| compound | space group | system | theory | volume per atom [Å³/atom] | experiment |
|---|---|---|---|---|---|
| Pb2CdSnS4 | P4mm, #99 | (001) in-plane biaxial strain of +0.5% | WC | 24.2 | - |
| HfTiVSe6 | Cm, #8 | +3% uniaxial strain parallel to [010] | BEEF-vdW | 25.1 | - |
| CoNiC2 | Pm, #6 | - | PET-OMat-S (machine-learned potential) | 8.1 | - |
| W2VReS8 | Imm2, #44 | - | rev-vdW-DF2 | 17.6 | - |
| Ba2AuCuAs2 | P-6m2, #187 | pressurized to 6 GPa | optPBE-vdW | 24.7 | - |
| AlN | Fm-3m | -0.75% uniaxial strain along [001] | DFT (r2SCAN) | 8.2 | unstrained AlN (P63mc): volume = 10.43 Å³/atom (diffraction) |
| Mo2Ru7Co | P3m1 | - | PET-OMat-S (machine-learned potential) | 13.9 | - |
| Hf3Pd2Al3 | P-62m, #189 | - | hybrid DFT (HSE06) | 18.3 | - |
| ordered Ta0.2Nb0.8W | P4/mmm, #123 | - | PET-MAD-S 1.6 (machine-learned potential) | 17.0 | - |
| TiMoSe4 | P2/m, #10 | - | r2SCAN+rVV10 | 21.1 | - |
| ordered Cs0.5K0.5CuC2 | P4/mmm, #123 | (001) in-plane biaxial strain of +1.5% | DFT (r2SCAN) | 26.7 | - |
| B2 VRu | - | +2.4% uniaxial strain parallel to [111] | CHGNet 0.3.0 (machine-learned potential) | 13.7 | unstrained VRu (Pm-3m): volume = 13.37 Å³/atom (diffraction) |
| CO2 phase III | - | pressurized to 4 GPa | r2SCAN+D3(BJ) | 11.4 | CO2 (Pa-3) at ambient pressure: volume = 14.82 Å³/atom (150 K, diffraction) |
| AlB2-type WB2 | P6/mmm, #191 | - | DFT (r2SCAN) | 8.7 | volume = 8.03 Å³/atom (diffraction) |
| RhCuAl4 | C2/m, #12 | - | DFT-LDA | 13.7 | - |
| Ti4GaC2O | P-6m2, #187 | - | MACE-MPA-0 (machine-learned potential) | 11.9 | - |
| Ba2ScS4 | I4/mmm, #139 | - | TM | 27.1 | - |
| BaMgBi2 | I4/mmm, #139 | - | DFT (PBEsol) | 33.1 | - |
| PbSn5S6 | C2/m, #12 | - | DFT (PBEsol) | 23.9 | - |
| Zn8S5Se2Te | P3m1 | - | DFT (PBEsol) | 21.0 | - |
| Ba2In7Sn | P-4m2, #115 | - | DFT (r2SCAN) | 30.7 | - |
| ordered Zr0.5Ti0.5TaNb2Ge2 | Pmm2, #25 | - | MACE-MPA-0 (machine-learned potential) | 17.6 | - |
| C7H6N4S | P-1, #2 | - | PET-OMat-S+D3(BJ) (machine-learned potential) | 10.9 | volume = 11.13 Å³/atom (100 K, diffraction) |
| MnPtNiSn | F-43m, #216 | pressurized to 4 GPa | DFT (PBEsol) | 14.5 | - |